crystal, symmetry, case, theory, remark, volume [Å³ per atom], measured
InGaAl2O6 (indium gallium aluminum oxide), Cm, +1.5% biaxial strain in the (100) plane, MACE-MPA-0 (machine-learned potential), -, 11.4, -
Pb4TeSe3, Pm-3m, -, r2SCAN meta-GGA, -, 31.0, -
α-Sn, -, -, r2SCAN meta-GGA, -, 35.4, volume = 34.19 Å³/atom (diffraction)
theta-Ni2Si, P63/mmc, at 10 GPa, revPBE, -, 10.8, Ni2Si (P63/mmc) at ambient pressure: volume = 10.51 Å³/atom (diffraction)
ScInAlN3 (scandium indium aluminum nitride), P3m1, -, DFT-LDA, -, 10.5, -
SiGe, R-3m, -0.5% biaxial strain in the (11-20) plane, Tersoff (force field), -, 21.1, -
gamma-Ag3SI, -, -, DFT (PBEsol), -, 22.1, volume = 23.06 Å³/atom (diffraction)
GaAl5Sb6 (gallium aluminum antimonide), P3m1, -, DFT-LDA, -, 28.3, -
LuGe2 (lutetium germanide), Cmmm, -, SevenNet-l3i5 (machine-learned potential), doubtful: it relaxed to a cell whose proportions differ from the given one's by over 8%, 20.3, -
In2AsN, P-4m2, -2% biaxial strain in the (001) plane, DFT (PBEsol), -, 20.9, -
CoCuTe4, P21/c, -, DFT (PBE), -, 23.2, -
GeSi2C3, Imm2, -, DFT (PBE), -, 11.3, -
B2 AgCl, -, -, PET-OMAD-S+D3(BJ) (machine-learned potential), -, 17.7, AgCl (Fm-3m): volume = 21.33 Å³/atom (diffraction)
Ga2AlAs3 (gallium aluminum arsenide), Imm2, -, GFN1-xTB (tight binding), -, 23.2, -
Mn2Na2AsSb, P4mm, -1.2% uniaxial strain along [110], PET-OMat-S (machine-learned potential), doubtful: it relaxed to a cell whose proportions differ from the given one's by over 8%, 20.2, -
Zn3Cd2S3Te2, R3m, -1% biaxial strain in the (11-20) plane, Stillinger-Weber (force field), -, 24.7, -
L11 CuPt, -, +1% biaxial strain in the (0001) plane, EAM (force field), -, 12.9, -
CaZrMn4Si4 (calcium zirconium manganese silicide), C2/m, -, PET-OMat-S (machine-learned potential), -, 15.2, -
cubic InAs, F-43m, -, DFT (PBEsol), -, 28.2, volume = 27.79 Å³/atom (diffraction)
CuSn5O6, P4mm, -, rev-vdW-DF2, -, 17.1, -
trigonal Te, P3121, +2.4% biaxial strain in the (0001) plane, PBE+D3(BJ), -, 33.0, unstrained Te (P3121): volume = 34.00 Å³/atom (diffraction)
MoSnSe3Te, P3m1, -, optB88-vdW, -, 26.2, -
Au3In, Pm-3m, -, DFT (PBEsol), -, 17.9, Au3In (Pmmn): volume = 17.98 Å³/atom (diffraction)
InGaZnO4 (indium gallium zinc oxide), R3m, -, DFT-LDA, -, 11.5, -
MgBi2TiO6 (magnesium bismuth titanium oxide), R-3, +1% biaxial strain in the (0001) plane, SevenNet-0 (machine-learned potential), -, 13.0, -
alpha-cristobalite GeO2, P41212, -, DFT (PBE), -, 15.7, GeO2 (P42/mnm): volume = 9.20 Å³/atom (diffraction)
GeS, F-43m, -, DFT (PBE), -, 28.3, GeS (Pnma): volume = 20.48 Å³/atom (diffraction)
Al4GaP4As, R3m, at 8 GPa, DFT-LDA, -, 18.8, -
Ta3Ru2Rh2Co5, Pmm2, -, DFT (PBE), -, 13.3, -
TiAlPbLaO6, P42/mmc, -3% biaxial strain in the (001) plane, r2SCAN meta-GGA, -, 11.2, -
Li4CaN2, I41/amd, -2.4% biaxial strain in the (001) plane, SevenNet-l3i5 (machine-learned potential), -, 12.6, -
WPtS4, P2/m, at 1.5 GPa, r²SCAN+rVV10, -, 18.5, -